With r2SCAN+rVV10, we obtain for Co1 Pd1 S2 [P-6m2, hexagonal] a volume of 15 Å³ per atom.
With DD-r2SCANH, we obtain for Se2 W1 [P-6m2, hexagonal] (2 GPa) a calculated band gap of 1.8 eV. Experimentally, Se2 W1 (P-6m2) has an optical gap of 1.66 eV (film, 1 layer, 300 K, micro-photoluminescence).